{"formula": "InScGaAlO₆", "sg": "R3, No. 146", "case": "2 + 2 superlattice", "xc": "DFT (LDA)", "density [g/cm³]": 5.655, "mean distance to the nearest neighbour [Å]": 1.946, "lattice constant a [Å]": 5.110, "lattice constant c [Å]": 27.46, "mean distance from Ga to its 6 nearest neighbours [Å]": 2.017, "mean distance from Sc to its 6 nearest neighbours [Å]": 2.088}
{"formula": "SrSeS", "sg": "Cmme, No. 67", "case": "2 + 2 superlattice", "xc": "DFT-PBEsol", "formation energy [eV per atom]": -1.29}
{"formula": "ScBiSe₂Te", "case": "sheet, two layers, parallel, Te over Se", "xc": "DFT (LDA)", "remark": "doubtful: the gap is so narrow that the bands may be crossed or inverted", "calculated smallest direct gap [eV]": 0.144}
{"formula": "zirconium niobium nitride ZrNbN₂", "sg": "P6̄m2, No. 187", "xc": "DFT-PBEsol", "density of states within about 0.4 eV of the Fermi level [states/eV per atom]": 0.386}
{"formula": "rock-salt mercuric oxide", "sg": "Fm3̄m, No. 225", "xc": "DFT-r2SCAN", "volume [Å³ per atom]": 14.5, "experiment": "HgO (Imm2): volume 16.13 Å³/atom (diffraction)"}
{"formula": "hafnium disulfide", "case": "sheet, two layers, parallel, S over Hf", "xc": "HSE06@PBE", "calculated smallest direct gap [eV]": 3.059}
{"formula": "ordered Hf₀.₅Ti₀.₅C", "sg": "P4/mmm, No. 123", "xc": "DFT-PBEsol", "volume [Å³ per atom]": 11.2}
{"formula": "SiO2", "sg": "Fd-3m", "xc": "GLLB-SC", "mean electron effective mass [electron masses]": 0.63, "experiment": "SiO2 (amorphous): electron mass 0.5 m_e (film, tunnelling effective mass, thermally grown thin oxide, Fowler-Nordheim tunnelling)"}
{"formula": "copper silver aluminum selenide CuAgAl₂Se₄", "sg": "Pc, No. 7", "case": "2 + 2 superlattice", "xc": "DFT-PBE", "mean distance from Cu to its 4 nearest neighbours [Å]": 2.478, "mean distance from Ag to its 4 nearest neighbours [Å]": 2.633}
{"formula": "gallium(II) sulfide", "case": "sheet", "xc": "revPBE+D3(BJ)", "electron affinity [eV]": 3.46}
{"formula": "ordered ZnS₀.₅Se₀.₅", "sg": "Pmc2₁, No. 26", "xc": "DFT-PBE", "lattice constant a [Å]": 3.942, "lattice constant b [Å]": 6.830, "lattice constant c [Å]": 6.469, "density [g/cm³]": 4.610, "mean distance to the nearest neighbour [Å]": 2.389, "mean distance from Zn to its 4 nearest neighbours [Å]": 2.419}
{"formula": "In4P2SbAs", "sg": "P-4m2", "case": "1 + 1 superlattice", "xc": "r2SCAN+D3(BJ)", "calculated band gap [eV]": 0.20}